Q: What does rev-vdW-DF2 give for the aluminum silver selenide Al<sub>5</sub>AgSe<sub>8</sub> in F-43m?
A: The E<sub>f</sub> is -0.76 eV per atom.

Q: What does SCAN give for ordered MgS<sub>0.2</sub>Te<sub>0.8</sub> in R3m (remark: doubtful: it includes the strain energy of another functional's geometry)?
A: The E<sub>f</sub> is -1.08 eV per atom.

Q: What does HSE06 give for LiRuAs<sub>2</sub>O<sub>6</sub> in R3 (remark: not the ground state; doubtful)?
A: The E<sub>f</sub> is -1.16 eV per atom.

Q: What does r²SCAN give for Au<sub>2</sub>Ag<sub>2</sub>Al intermetallic in I4/mmm?
A: The E<sub>f</sub> is -0.19 eV per atom.

Q: What does r²SCAN give for Mg<sub>4</sub>AsPN<sub>6</sub> in Cm?
A: The E<sub>f</sub> is -0.88 eV per atom.

Task: estimate the HSE06 result for Li2LaInO4 in I-42m.
Answer: E<sub>f</sub> -2.35 eV per atom

Q: What does r²SCAN give for Re<sub>3</sub>Ru<sub>5</sub> intermetallic in P-6m2?
A: The E<sub>f</sub> is -0.06 eV per atom.

Q: What does r2SCAN+D4 give for CsCdHgGaSe4 in C2 (remark: doubtful: it includes the strain energy of another functional's geometry)?
A: The E<sub>f</sub> is -0.74 eV per atom.

Q: What does mBEEF give for CdZn4Te5 in I-4m2 (remark: doubtful: it includes the strain energy of another functional's geometry)?
A: The E<sub>f</sub> is -0.52 eV per atom.

Q: What does MACE-MPA-0 (machine-learned potential) give for Zr<sub>2</sub>Ti<sub>2</sub>GeSi in P4mm?
A: The E<sub>f</sub> is -0.79 eV per atom.

Q: What does r2SCAN+rVV10 give for AuBe5-type ZrNi<sub>5</sub>?
A: The E<sub>f</sub> is -0.30 eV per atom.
Experimentally, it has a formation enthalpy of -209.9 kJ/mol (powder, calorimetry).

Task: estimate the HSE06 result for HgMg<sub>2</sub>S<sub>2</sub>Se in R3m.
Answer: E<sub>f</sub> -1.11 eV per atom